| Compound | Symmetry | System | experiment | Method | Remark | Result |
|---|---|---|---|---|---|---|
| antiperovskite Cr₃GaN | Pm3̄m, cubic | +1% biaxial strain in the (001) plane | - | PBEsol | - | density of states within about 0.2 eV of the Fermi level 1.018 states/eV per atom; energy relative to the unstrained cell 3.616 meV/atom; mean in-plane stress, positive in tension 5.426 GPa |
| tetragonal As₂CaPd₂ | I4/mmm, tetragonal | on the lattice of LaPd2As2 | - | PBE | - | mean distance to the nearest neighbour 2.710 Å; mean distance from the Ca site to its 16 nearest neighbours 3.370 Å |
| MgZn4O5 | R3m | -1% biaxial strain in the (10-10) plane | - | PBEsol | - | lattice constant c 39.00 Å; density 5.173 g/cm³; mean distance to the nearest neighbour 1.966 Å; shortest distance from Zn to its first shell of neighbours 1.966 Å; longest distance from Zn to its first shell of neighbours 1.976 Å; strain normal to the (10-10) plane 1.111 % |
| orthorhombic Hf₂NbSi₄Zr | Pmmm, orthorhombic | - | - | PBEsol | - | formation energy -0.52 eV per atom |
| rhombohedral CdMgO₆Sn₂ | R3, rhombohedral | - | - | PBEsol | - | computed band gap 1.70 eV |
| monoclinic Al₃As₂In₃Sb₄ | Cm, monoclinic | +2.25% uniaxial strain along [001] | - | optB88-vdW | - | computed band gap 0.00 eV |
| rock salt silver chloride | Fm3̄m, cubic | -2% biaxial strain in the (111) plane | unstrained AgCl (Fm-3m): band gap = 3.2 eV (298 K) | HSE06@PBE | - | computed band gap 2.30 eV |
| ZrVN2 | P-3m1 | - | - | PBEsol | - | density of states within about 0.2 eV of the Fermi level 0.702 states/eV per atom; mean Fermi velocity 3.143 10⁵ m/s; spin polarisation near the Fermi level 4.98 %; shear modulus (Hill average) 165.5 GPa; Young's modulus (Hill average) 411.5 GPa; elastic constant C11 435.6 GPa |
| hexagonal PbTi₃ | P6₃/mmc, hexagonal | - | - | RPBE | - | density of states within about 0.2 eV of the Fermi level 1.264 states/eV per atom |
| monoclinic SiS₂ (silicon disulfide) | P2₁/c, monoclinic | +0.5% biaxial strain in the (100) plane | - | PET-OMAD-S+D3(BJ) (machine-learned potential) | - | lowest optical phonon at the zone centre (negative if imaginary) 86.24 cm⁻¹ |
| Ta2Re2SeTe7 | P3m1 | - | - | r²SCAN+rVV10 | - | density 9.119 g/cm³; mean distance to the nearest neighbour 2.711 Å; lattice constant a 3.638 Å; lattice constant c 27.12 Å; mean distance from the Ta site to its 6 nearest neighbours 2.783 Å |
| tetragonal Al₂AsSb | P4̄m2, tetragonal | - | - | rVV10 | - | hole mass (harmonic mean over directions) 0.183 m_e |
| InGaO3 | R3m | - | InGaO3 (P63/mmc): volume = 11.42 Å³/atom (diffraction) | PBEsol | - | volume 11.6 Å³ per atom |
| monoclinic B₃GaN₃Sb | Cm, monoclinic | - | - | PBE+D3(BJ) | - | density 4.473 g/cm³; mean distance to the nearest neighbour 1.606 Å; lattice constant a 14.56 Å; lattice constant b 2.716 Å; lattice constant c 5.222 Å; β of the conventional cell 107.0 ° |
| rhombohedral Ga₂N₇Y₅ | R3m, rhombohedral | - | - | LDA | - | mean electron effective mass 0.18 electron masses |
| hexagonal ZnS (zinc sulfide) | P6₃mc, hexagonal | +0.8% biaxial strain in the (11-20) plane | unstrained ZnS (hexagonal (C6v)): electron mass = 0.28 m_e (single crystal) | PBEsol | - | mean electron effective mass 0.17 electron masses |
| hexagonal GaInS₂ | P6̄m2, hexagonal | +3% biaxial strain in the (0001) plane | - | PBE0@PBE | - | computed smallest direct gap 1.910 eV |
| MgCd3S3Se | R3m | - | - | PBE | - | density 4.254 g/cm³; mean distance to the nearest neighbour 2.545 Å; lattice constant a 4.203 Å; lattice constant c 41.08 Å; mean distance from the Cd site to its 4 nearest neighbours 2.597 Å |
| tetragonal H₄K₂Mg | I4/mmm, tetragonal | +3.6% biaxial strain in the (001) plane | - | r²SCAN | - | lowest optical phonon at the zone centre (negative if imaginary) 104.5 cm⁻¹; mean electronic relative permittivity 2.931; long-wavelength refractive index (mean over directions) 1.712; birefringence (extraordinary less ordinary index) -0.045 |
| trigonal C₂NbSi | P3m1, trigonal | +1.2% uniaxial strain along [0001] | - | PBEsol | - | density of states within about 0.4 eV of the Fermi level 0.225 states/eV per atom; energy relative to the unstrained cell 1.954 meV/atom; uniaxial stress, positive in tension 4.510 GPa |
| hexagonal N₂NbTa | P6̄, hexagonal | -4.5% uniaxial strain along [0001] | - | TPSS | - | computed band gap 0.00 eV |
| rhombohedral AsBGaP | R3m, rhombohedral | -0.75% uniaxial strain along [1-100] | - | LDA | without LO-TO splitting | highest zone-center phonon frequency 727 cm⁻¹ |
| monoclinic AlGaNa₂O₄ | P2/m, monoclinic | at 7.5 GPa | - | PBE | - | density 4.416 g/cm³; mean distance to the nearest neighbour 2.047 Å; mean distance from the Na site to its 2 nearest neighbours 2.316 Å |
| orthorhombic F₅FePbRb | Imma, orthorhombic | - | - | PBE+U | - | net magnetic moment 0.57 μB per atom |
| tetragonal FeMnNi₂ | P4/mmm, tetragonal | - | - | PBE | - | volume 11.8 Å³ per atom |
| C54 titanium disilicide | Fddd, orthorhombic | at 3 GPa | TiSi2 (Fddd): a = 4.8, b = 8.27, c = 8.55 Å (quoted from Rosenkranz and Frommeyer, on the paper's own axes); TiSi2 (orthorhombic, Fddd) at ambient pressure: density = 4150 kg/m³ | r²SCAN | - | lattice constant a 4.752 Å; lattice constant b 8.173 Å; lattice constant c 8.476 Å; density 4.199 g/cm³; mean distance to the nearest neighbour 2.515 Å; shortest distance from Si to its first shell of neighbours 2.506 Å |
| SiO2 | Fd-3m | +3.6% uniaxial strain along [001] | - | PBEsol | doubtful | hole mass (harmonic mean over directions) 1.365 m_e |
| orthorhombic Ge₃O₈Sn | Cmmm, orthorhombic | -4.5% uniaxial strain along [001] | - | PBEsol+D3 | - | hole mass (harmonic mean over directions) 1.423 m_e |
| tetragonal Ba₂O₆PbZr | P4/mmm, tetragonal | -1.5% uniaxial strain along [001] | - | PBEsol | - | mean transverse strain 0.332 % |
| monoclinic Ga₃O₆Sc | Cm, monoclinic | +3% biaxial strain in the (001) plane, other dimensions held | - | PBEsol | - | mean electron effective mass 0.29 electron masses |
| monoclinic MoN₂Ti | C2/m, monoclinic | +1.6% biaxial strain in the (100) plane | - | PET-MAD-S 1.6 (machine-learned potential) | - | energy relative to the unstrained cell 8.316 meV/atom; mean in-plane stress, positive in tension 8.428 GPa |
| trigonal Al₂HfN₄W | P3m1, trigonal | on the lattice of Cr2WHfN4 | - | PBEsol | - | mean distance to the nearest neighbour 2.054 Å; mean distance from the Al site to its 6 nearest neighbours 2.038 Å |